crystal; space group; case; observed; functional; calculated VBM–CBM gap [eV]
HfSn3O8; I-42m; at 2.5 GPa; -; optB88-vdW; 2.04
GeSi2; I-4m2; +2% uniaxial strain along [001]; -; GFN1-xTB (tight binding); 0.30
TlF; Pm-3m; -; -; HSE06@PBE; 1.30
ordered Zr0.4Ti0.6N; I4/mmm; -0.75% biaxial strain in the (001) plane; -; GGA-PBE; 0.00
GeBi2Te4; -; sheet, -0.5% uniaxial strain in its plane, at right angles to a shortest lattice vector; -; GGA-PBEsol; 0.28
V4Co7Ge6; Im-3m; -; -; GGA-PBE; 0.00
tetragonal barium metatitanate; -; +2.4% biaxial strain in the (110) plane, other dimensions held; unstrained BaTiO3 (tetragonal, P4mm): band gap = 3.2 eV; GGA-PBE; 1.79
MgCdPb2O4; P4mm; -; -; HSE06; 2.27
CsSr2AsCl2; P-6m2; +0.75% shear strain between [0001] and [1-100]; -; GW (G0W0 from PBE); 1.07
rhombohedral perovskite potassium metaniobate; -; +0.5% uniaxial strain along [11-20]; -; r²SCAN; 2.74
CdHgZn2S4; Cm; at 3 GPa; -; PBE0@PBE; 2.64
potassium chloropalladite; P4/mmm; -; optical gap = 1.83 eV (single crystal, 8 K, optical absorption); HSE06; 2.71